DFT results

## Sc3Y2GaN6 [P-6m2]
r²SCAN results
average volume per atom: 14.4 Å³/atom

## monoclinic Se2I [No. 12]
r2SCAN+D3(BJ) results
average volume per atom: 31.5 Å³/atom

## monoclinic ScSi2 [No. 11]
r2SCAN+D3(BJ) results
average volume per atom: 16.5 Å³/atom
observed: ScSi2 (P6/mmm): volume 15.02 Å³/atom (diffraction)

## trigonal CoAuCu [No. 156]
GGA-PBEsol results
average volume per atom: 13.3 Å³/atom